Simulation summary

| crystal | symmetry | experimental value | theory | result |
|---|---|---|---|---|
| Li4Ba5Cd2S9 | R-3m, No. 166 | - | r²SCAN+rVV10 | mean atomic volume 25.9 Å3/atom |
| K2RuNbO6 | P4/mmm, No. 123 | - | DFT (r2SCAN) | net magnetization 0.00 μB/atom |
| Fr5Zr2Br2F11 | I4/mmm | - | hybrid DFT (HSE06) | theoretical direct band gap 5.17 eV |
| palladium(II) hexafluoropalladate(IV) | R-3, No. 148 | - | DFT (r2SCAN) | density 5.28 g/cm³; formation energy with respect to competing phases -102 meV per atom; E_coh 3.17 eV per atom |
| TaRhSn | F-43m | - | QSGW with the vertex | vertex-corrected QSGW band gap 1.30 eV; minimum direct band gap from QSGW with vertex corrections 1.67 eV |
| Ba3Co2FeO8 | P21/m | - | hybrid DFT (HSE06) | electronic band gap at the HSE06 level 2.17 eV |
| potassium tetrachloridoferrate(III) | C2, No. 5 | KFeCl4 (P21): volume = 29.37 Å³/atom (293 K, diffraction) | r²SCAN+U+rVV10 | mean atomic volume 27.5 Å3/atom |
| parkerite (Ni3Bi2S2) | - | volume = 18.28 Å³/atom (diffraction) | DFT (r2SCAN) | mean atomic volume 18.4 Å3/atom |
| KNaAg2(CO3)2 | Cm, No. 8 | - | an optimally tuned hybrid (PBE-based) | tuned fraction of short-range exact exchange 34.8 %; Wannier function spread (tuning orbital) 1.46 Å² |
| lanthanum cobalt manganese oxide | Pmma, No. 51 | - | DFT (r2SCAN) | ΔHf -2.80 eV per atom |
| alpha-GeSe | Pnma | density = 5.6 g/cm³ (orthorhombic, 298 K), cohesive energy = 642 kJ/mol (heats of formation) | r²SCAN+rVV10 | density 5.37 g/cm³; formation energy with respect to competing phases 24 meV per atom; E_coh 3.60 eV per atom |
| NbNi2Zn | Fm-3m, No. 225 | - | DFT (r2SCAN) | modulus of rigidity (G) 51 GPa; Young modulus 141 GPa |